shandite Co3In2S2
functional: PBEsol
theoretical band gap: 0.00 eV
observed: band gap 0 eV (a metal, no gap)